Calculated properties

Within hybrid DFT (HSE06), LaAl(BO3)2 [R-3] is found to have a calculated bandgap of 7.1 eV.

RbLiGe₂S₅ [P222₁] was studied in hybrid DFT (HSE06), where its calculated bandgap equals 3.1 eV.

Cd₂CrO₄ [Fd3̄m] was studied in DFT (PBE), where its calculated bandgap equals 0.2 eV.

KIn₃S₄ [I422] was studied in hybrid DFT (HSE06), where its calculated bandgap equals 2.4 eV.

CuGaI₄ [I4̄] was studied in DD-r2SCANH with spin-orbit coupling, where its calculated bandgap equals 3.1 eV.

TiBe₂Si₂ [P3̄m1] was studied in DFT (r2SCAN), where its calculated bandgap equals 0.0 eV.

AlSiTe₃ [P3̄1m] was studied in hybrid DFT (HSE06), where its calculated bandgap equals 1.7 eV.

Within r2SCANh, BaPb₂WO₆ [R3] is found to have a calculated bandgap of 3.5 eV.

Within hybrid DFT (HSE06), Cs4Na2Tl2Pb7 [C2] is found to have a calculated bandgap of 1.1 eV.

Pd₂Pb₁₃Bi₂ [I4/m] was studied in DFT (r2SCAN), where its calculated bandgap equals 0.0 eV.

When NaCl (Fm-3m) is measured, the band gap is 8.5 eV. B2 NaCl [Pm-3m] was studied in r2SCAN0, where its calculated bandgap equals 6.6 eV.

Within r2SCAN+U+rVV10, RbCrI3 [P-1] is found to have a calculated bandgap of 1.5 eV.